When SrZrSbAsO8 (space group Cm) is calculated with HSE06 (remark: doubtful: two programs disagree under PBEsol), the calculated E_g is 4.76 eV.
We ran PBEsol+DMFT on the (110) surface plane of AgMnBr3 (silver manganese bromide) (space group C2/m, no. 12) (11.5 Å film) and found that its largest persistent d-electron local moment in the paramagnet is 4.881 μB and its maximum equal-time d-shell moment is 4.893 μB.
We ran r2SCAN+D3(BJ) on Ga3TeSeS (space group Cm, no. 8) and found that its atomic volume is 25.7 A^3/atom.
We ran r2SCAN+SOC on As_Sb (5-fold site) in CuTi2Sb3 (copper titanium antimonide) (space group P-4m2, no. 115) (1 in 12) and found that its density of states within about 0.4 eV of the Fermi energy is 0.652 states/eV per atom.
When neutral Se_Te in Pb4Se3Te (space group I4/mmm, no. 139) (32-atom cell, from the pure elements) is calculated with r²SCAN, the defect formation energy is -0.52 eV.
When the (001) surface of CoAl12 (space group Im-3) (3.7 Å film) is calculated with r²SCAN, the calculated E_g is 0.00 eV.
When Ge11Si (space group C2) is calculated with r²SCAN, the a-axis lattice constant is 5.650 Å, the b is 16.94 Å and the c is 5.653 Å.
We ran HISS on molybdenum phosphide (space group P3m1, no. 156) and found that its density of states within about 0.4 eV of the Fermi energy is 0.320 states/eV per atom.
We ran r²SCAN on Cr2Cu2SbS6 (space group C2/m, no. 12) and found that its hole effective mass m_h* harmonically averaged over directions is 0.876 m_0, its isotropic shear modulus μ (Hill approximation) is 16.69 GPa, its VRH-averaged elastic modulus E is 45.86 GPa, its largest atomic spin magnetic moment is 2.763 μB, its Poisson's ratio (Voigt–Reuss–Hill average) is 0.374 and its longitudinal wave velocity of the polycrystalline aggregate is 4.647 km/s.
We ran PBEsol on the (11-20) surface plane of Ca-Rh-Al compound Ca2RhAl (space group R3m, no. 160) (8.4 Å film) (remark: doubtful) and found that its density of states within about 0.2 eV of the Fermi energy is 0.677 states/eV per atom.
When Bi_Pt in Pt-In compound Pt3In2 (space group P63/mmc, no. 194) (1 in 24) is calculated with r²SCAN, the avg. dopant–NN distance (11 neighbors) is 3.153 Å and the change in average atomic volume is 3.623 %.
We ran r²SCAN on the (010) surface plane of TaNbP2 (tantalum niobium phosphide) (space group Pc, no. 7) (14.1 Å film) and found that its E_surf is 2.39 J/m².
When Sr2NiGe (strontium nickel germanide) (space group R3m, no. 160) is calculated with HSE06, the density of states within about 0.2 eV of the Fermi energy is 0.607 states/eV per atom and the Fermi-surface average of v_F is 3.334 10⁵ m/s.
We ran mTASK on S_N in LaZrNO2 (space group Pnma, no. 62) (1 in 8) and found that its calculated largest eigenvalue gap in the neighborhood of the Fermi level is 2.659 eV and its calculated E_LUMO − E_HOMO is 0.000 eV. Experiment gives undoped LaZrNO2 (Pnma) a band gap of 2.8 eV.
When neutral Bi_i in In2BiTe (indium bismuth telluride) (space group R-3m, no. 166) (28-atom cell) is calculated with r²SCAN (remark: doubtful), the density of states within about 0.4 eV of the Fermi energy is 0.348 states/eV per atom.
We ran HSE06 on a neutral N vacancy in Ca3GeN (space group Pm-3m) (35-atom cell) and found that its density of states within about 0.4 eV of the Fermi energy is 0.502 states/eV per atom.
When a (110)-oriented Hf4ZrC2N3 surface (space group I4mm, no. 107) (6.8 Å film) is calculated with PET-OMat-S (machine-learned potential), the E_surf is 1.35 J/m².
We ran MACE-MPA-0 (machine-learned potential) on Rb2TlBr3 (rubidium thallium bromide) (space group Immm, no. 71) and found that its isotropic shear modulus μ (Hill approximation) is 6.22 GPa, its VRH-averaged elastic modulus E is 16.05 GPa, its Poisson's ratio (Voigt–Reuss–Hill average) is 0.291, its longitudinal wave velocity of the polycrystalline aggregate is 2.270 km/s, its transverse acoustic velocity v_T in polycrystalline form is 1.232 km/s and its Debye temperature (elastic) is 118.2 K.
We ran HSEsol on the Sr-La-Zn compound SrLa3Zn2 (space group P4/mmm, no. 123) and found that its density of states within about 0.4 eV of the Fermi energy is 0.892 states/eV per atom.
We ran HSE06 on neutral N_i in Ca-Ag-Ga compound CaAg3Ga2 (space group P6/mmm, no. 191) (36-atom cell, from the pure elements) (remark: doubtful: it includes the strain energy of another functional's geometry) and found that its defect formation energy is 0.74 eV.
When Zn substituting for In in InGaSb2 (space group I-42d) (1 in 8) is calculated with r2SCAN+rVV10, the energy of substitution is 0.46 eV.
We ran LDA on the (001) surface of VP4 (space group C2/m) (14.6 Å film) and found that its calculated E_g is 0.00 eV.
We ran PBEsol on Ca_Sr (14-fold site) in Sr-Cu-Sn compound Sr3CuSn3 (space group P-1, no. 2) (1 in 12) and found that its density of states within about 0.4 eV of the Fermi energy is 0.370 states/eV per atom.
When Ca2Ag6Zn (space group P-3m1) is calculated with r²SCAN, the atomic volume is 20.5 A^3/atom.